Calculated properties

At the r²SCAN+rVV10 level, 2H-NbSe2 (space group P63/mmc) (remark: the magnetic order is undecided) shows a largest site-resolved magnetic moment of 0.54 Bohr magnetons, a net magnetization of 0.15 T, a Fermi-level spin polarization magnitude of 56 % and an energy gain of the FM state over the most stable alternative spin configuration of 2 meV per magnetic atom. According to r²SCAN+U, LiMnVO4 (space group Cmcm) has a largest site-resolved magnetic moment of 4.19 Bohr magnetons, a net magnetization of 0.00 T and an energy gain of the FM state over the most stable alternative spin configuration of -10 meV per magnetic atom. In the lab, VCrO4 (Cmcm) shows an ordered moment of 2.1 μB (VCrO4 type, for Cr, neutron diffraction). At the r²SCAN+U level, orthorhombic VCrO4 (space group Cmcm) shows a largest site-resolved magnetic moment of 2.38 Bohr magnetons, a net magnetization of 0.00 T and an energy gain of the FM state over the most stable alternative spin configuration of -8 meV per magnetic atom. In the lab, Sr2InOsO6 (P21/c) shows an ordered moment of 1.77 μB (for Os, by neutron diffraction). According to DFT-r2SCAN, Sr2InOsO6 (space group P21/c) has a largest site-resolved magnetic moment of 1.38 Bohr magnetons, a net magnetization of 0.00 T and an energy gain of the FM state over the most stable alternative spin configuration of -16 meV per magnetic atom. At the r²SCAN+U level, Mn2PbO6 (space group P-31m) shows a largest site-resolved magnetic moment of 2.55 Bohr magnetons, a net magnetization of 0.00 T and an energy gain of the FM state over the most stable alternative spin configuration of -1 meV per magnetic atom. At the DFT-r2SCAN level, CrScGe2 (space group Pbam) shows a largest site-resolved magnetic moment of 2.74 Bohr magnetons, a net magnetization of 0.00 T, a Fermi-level spin polarization magnitude of 0.00 % and an energy gain of the FM state over the most stable alternative spin configuration of -115 meV per magnetic atom. According to DFT-r2SCAN, GaPd2CeSi (space group P4/nmm) (remark: the magnetic order is undecided) has a largest site-resolved magnetic moment of 0.90 Bohr magnetons, a net magnetization of 0.00 T, a Fermi-level spin polarization magnitude of 0.00 % and an energy gain of the FM state over the most stable alternative spin configuration of -4 meV per magnetic atom. At the DFT-r2SCAN level, FeMn3Si4 (space group R3) shows a largest site-resolved magnetic moment of 2.11 Bohr magnetons, a net magnetization of 0.91 T, a Fermi-level spin polarization magnitude of 53 % and an energy gain of the FM state over the most stable alternative spin configuration of 60 meV per magnetic atom. According to r²SCAN+U+rVV10, BaCu4VO(PO4)4 (space group P4212) has a largest site-resolved magnetic moment of 0.73 Bohr magnetons, a net magnetization of 0.00 T and an energy gain of the FM state over the most stable alternative spin configuration of -9 meV per magnetic atom. At the DFT-r2SCAN level, V2ScO4 (space group I41/amd) shows a largest site-resolved magnetic moment of 1.80 Bohr magnetons, a net magnetization of 0.00 T, a Fermi-level spin polarization magnitude of 0.00 % and an energy gain of the FM state over the most stable alternative spin configuration of -115 meV per magnetic atom. According to DFT-r2SCAN, Al3Cr (space group I4/mmm) has a largest site-resolved magnetic moment of 2.74 Bohr magnetons, a net magnetization of 0.00 T, a Fermi-level spin polarization magnitude of 0.00 % and an energy gain of the FM state over the most stable alternative spin configuration of -198 meV per magnetic atom. According to DFT-r2SCAN, AlFe14Ti (space group Cmmm) has a largest site-resolved magnetic moment of 2.82 Bohr magnetons, a net magnetization of 2.05 T and a Fermi-level spin polarization magnitude of 28 %. According to r²SCAN+U, SrV3O8 (space group C2/m) (remark: the magnetic order is undecided) has a largest site-resolved magnetic moment of 0.77 Bohr magnetons, a net magnetization of 0.07 T and an energy gain of the FM state over the most stable alternative spin configuration of 0.0 meV per magnetic atom. At the DFT-r2SCAN level, KO2 (space group Immm) (remark: the magnetic order is undecided) shows a largest site-resolved magnetic moment of 0.32 Bohr magnetons, a net magnetization of 0.23 T and an energy gain of the FM state over the most stable alternative spin configuration of 3.2 meV per magnetic atom. At the DFT-r2SCAN level, FeMnLa3Se7 (space group P63) shows a largest site-resolved magnetic moment of 4.32 Bohr magnetons, a net magnetization of 0.00 T and an energy gain of the FM state over the most stable alternative spin configuration of -71 meV per magnetic atom. According to DFT-r2SCAN, V2GdO4 (space group I41/amd) has a largest site-resolved magnetic moment of 6.82 Bohr magnetons, a net magnetization of 0.00 T and an energy gain of the FM state over the most stable alternative spin configuration of -72 meV per magnetic atom. According to DFT-r2SCAN, SnCrRh2 (space group I4/mmm) has a largest site-resolved magnetic moment of 3.11 Bohr magnetons, a net magnetization of 0.00 T, a Fermi-level spin polarization magnitude of 0.00 % and an energy gain of the FM state over the most stable alternative spin configuration of -123 meV per magnetic atom. According to DFT-r2SCAN, Co2As (space group Amm2) has a largest site-resolved magnetic moment of 1.62 Bohr magnetons, a net magnetization of 0.00 T, a Fermi-level spin polarization magnitude of 0.00 % and an energy gain of the FM state over the most stable alternative spin configuration of -16 meV per magnetic atom. At the DFT-r2SCAN level, Co3Ni13 (space group Amm2) shows a largest site-resolved magnetic moment of 2.04 Bohr magnetons, a net magnetization of 1.04 T, a Fermi-level spin polarization magnitude of 79 % and an energy gain of the FM state over the most stable alternative spin configuration of 59 meV per magnetic atom. At the DFT-r2SCAN level, MnMgTe2 (space group P-4m2) shows a largest site-resolved magnetic moment of 4.38 Bohr magnetons, a net magnetization of 0.00 T and an energy gain of the FM state over the most stable alternative spin configuration of -54 meV per magnetic atom. At the r²SCAN+rVV10 level, V3Se2 (space group I4/mmm) (remark: the magnetic order is undecided) shows a largest site-resolved magnetic moment of 1.54 Bohr magnetons, a net magnetization of 0.00 T and a Fermi-level spin polarization magnitude of 0.00 %. According to r²SCAN+U, V2SnO6 (space group C2/m) has a largest site-resolved magnetic moment of 0.77 Bohr magnetons, a net magnetization of 0.00 T and an energy gain of the FM state over the most stable alternative spin configuration of -22 meV per magnetic atom. Experiment gives CrLiS2 (P-3m1) an ordered moment of 2.26 μB (powder, for Cr, neutron diffraction). At the DFT-r2SCAN level, CrLiS2 (space group P-3m1) shows a largest site-resolved magnetic moment of 2.72 Bohr magnetons, a net magnetization of 0.00 T and an energy gain of the FM state over the most stable alternative spin configuration of -12 meV per magnetic atom. According to DFT-r2SCAN, C15 Ir2Ca (space group Fd-3m) has a largest site-resolved magnetic moment of 0.24 Bohr magnetons, a net magnetization of 0.10 T, a Fermi-level spin polarization magnitude of 2 % and an energy gain of the FM state over the most stable alternative spin configuration of 5 meV per magnetic atom. According to DFT-r2SCAN, FeV3 (space group Fm-3m) has a largest site-resolved magnetic moment of 1.73 Bohr magnetons, a net magnetization of 0.16 T and a Fermi-level spin polarization magnitude of 58 %. In experiments on Fe0.25Pt0.75 (alloy, Fm-3m), the saturation moment per atom is 0.94 μB (4.2 K, magnetization). In experiments on Pt3Fe (Pm-3m), the ordered moment is 3.3 μB (for Fe). According to DFT-r2SCAN, Pt3Fe (space group P-6m2) has a largest site-resolved magnetic moment of 3.25 Bohr magnetons, a net magnetization of 0.76 T, a Fermi-level spin polarization magnitude of 7 % and an energy gain of the FM state over the most stable alternative spin configuration of 20.9 meV per magnetic atom. At the DFT-r2SCAN level, FeB-type LaSi shows a largest site-resolved magnetic moment of 0.08 Bohr magnetons, a net magnetization of 0.00 T, a Fermi-level spin polarization magnitude of 0.00 % and an energy gain of the FM state over the most stable alternative spin configuration of -7 meV per magnetic atom. According to DFT-HSE06, VSnO4 (space group Cmmm) has a largest site-resolved magnetic moment of 0.81 Bohr magnetons, a net magnetization of 0.18 T and an energy gain of the FM state over the most stable alternative spin configuration of 0.0 meV per magnetic atom. As measured, SnCu4Mn (F-43m) has an ordered moment of 4.7 μB (for Mn, at 22 K, by neutron diffraction). According to DFT-r2SCAN, SnCu4Mn (space group F-43m) has a largest site-resolved magnetic moment of 4.25 Bohr magnetons, a net magnetization of 0.00 T, a Fermi-level spin polarization magnitude of 0.00 % and an energy gain of the FM state over the most stable alternative spin configuration of -54 meV per magnetic atom. In experiments on FeF3 (R-3c), the ordered moment is 4.45 μB (rhombohedral, for Fe, neutron diffraction) and the saturation magnetisation is 0.004 T (300 K, weak net moment of antiferromagnet). At the DFT-r2SCAN level, α-FeF3 shows a largest site-resolved magnetic moment of 3.99 Bohr magnetons, a net magnetization of 0.00 T and an energy gain of the FM state over the most stable alternative spin configuration of -188 meV per magnetic atom. According to DFT-HSE06, V2SrO5 (space group Pmmn) has a largest site-resolved magnetic moment of 0.70 Bohr magnetons, a net magnetization of 0.00 T and an energy gain of the FM state over the most stable alternative spin configuration of -13 meV per magnetic atom. At the DFT-r2SCAN level, Fe2NaK3O8 (space group P-3m1) shows a largest site-resolved magnetic moment of 1.26 Bohr magnetons, a net magnetization of 0.00 T and an energy gain of the FM state over the most stable alternative spin configuration of -3 meV per magnetic atom.